Simulation summary

1. ordered Sr0.75Ca1.25As (No. 5): DFT-r2SCAN d_min(As–first shell) 2.936 Å, longest As–neighbour distance in the first coordination sphere 3.399 Å
2. Bi3InAlGa3Sb2 (No. 1): DFT-HSE06 calculated band gap 0.00 eV
3. ordered In0.5Ga0.5N (No. 122): DFT-HSE06 calculated band gap 1.50 eV [observed: In0.5Ga0.5N (alloy, wurtzite, P63mc): band gap 1.75 eV (film, 295 K, optical absorption)]
4. palladium indium fluoride Pd2InF8 (No. 12), +1% uniaxial strain along [010]: DFT-r2SCAN (remark: without LO-TO splitting) highest Γ-point phonon frequency 595 cm⁻¹